Calculated properties

stronalsite (Na2SrAl4Si4O16) by r2SCAN meta-GGA → density 2.91 g/cm³, energy above competing phases -13 meV/atom, cohesive energy 6.18 eV/atom; vs measured: density 2.943 g/cm³ (stronalsite, minor Ba present, X-ray cell)
V3BC (P21/m) by r2SCAN meta-GGA → shear modulus 183 GPa, Young's modulus 443 GPa
uranium(VI) oxide (Cmcm) by r²SCAN+rVV10 → shear modulus 25.7 GPa, Young's modulus 67.8 GPa
Os2SbAsTe2 (P-1) by r2SCAN meta-GGA → density 10.75 g/cm³, cohesive energy 4.55 eV/atom
CaMn2O4 (Cmcm) by r²SCAN+U+rVV10 → largest atomic moment 3.30 μB, magnetisation 0.00 T, lead of parallel spins over the best other order -30 meV per magnetic atom; vs measured: CaMn2O4 (orthorhombic, Pbcm): ordered moment 3.6 μB (for Mn, 4.2 K)
Pt2CoGa (I4/mmm) by r2SCAN meta-GGA → theoretical band gap 0.00 eV
LaAgAs2 (P4/nmm) by DFT (PBEsol) → theoretical band gap 0.00 eV; vs measured: LaAgAs2 (Pbcm): band gap 0 eV (a metal, no gap)
Zn3Sn2ON4 (Cmc21) by r2SCAN meta-GGA → magnetic moment 0.00 μB per atom
Ba2AuO2Cl (R-3m) by r2SCAN meta-GGA → electronic permittivity by r2SCAN 3.52
FeMoO4 (I4/mmm) by r²SCAN+U → formation energy -1.66 eV per atom; vs measured: FeMoO4 (phase not stated): formation enthalpy -1.8569 eV/atom (298 K)
K3Mg2F7 (I4/mmm) by r²SCAN0 → theoretical band gap 10.37 eV
chalcopyrite silver aluminium telluride by DD-RSH-CAM with spin-orbit coupling → theoretical excess of the least direct gap over the band gap by DD-RSH-CAM 0.00 eV
cubic perovskite sodium magnesium fluoride by DD-r²SCANH → excess of the least direct gap over the band gap by DD-r2SCANH 0.45 eV
ZrSnB2 (P3m1) by r2SCAN meta-GGA → formation energy -0.59 eV per atom
NaCa2N6 (I4/mmm) by r²SCAN+rVV10 → volume 12.4 Å³ per atom
AlBS3 (Cc) by HSEsol → theoretical least direct gap 3.66 eV, density 2.67 g/cm³, energy above competing phases 38 meV/atom
MnFeGaO4 (Cm) by r²SCAN+U → volume 10.9 Å³ per atom
Rb2NiCl6 (P63mc) by DD-r²SCANH with spin-orbit coupling → theoretical band gap 2.54 eV
Ta2MoN3 (P63/mmc) by DFT (PBE) → density 12.97 g/cm³, energy above competing phases 29 meV/atom, cohesive energy 7.28 eV/atom, states at Fermi level 0.20 per eV per atom
sodium carbide (C2/m) by r2SCAN meta-GGA → volume 18.1 Å³ per atom; vs measured: Na2C2 (I41/acd): volume 18.12 Å³/atom (diffraction)
NaTiO2 (I41/amd) by r2SCAN meta-GGA → largest atomic moment 0.66 μB, magnetisation 0.00 T
Mg3CdS4 (P63mc) by HSE06 hybrid DFT → volume 23.4 Å³ per atom
K2RuS2 (Immm) by r2SCAN meta-GGA → volume 24.8 Å³ per atom
Sr2CrOsO6 (P4/nnc) by r²SCAN+U → formation energy -2.47 eV per atom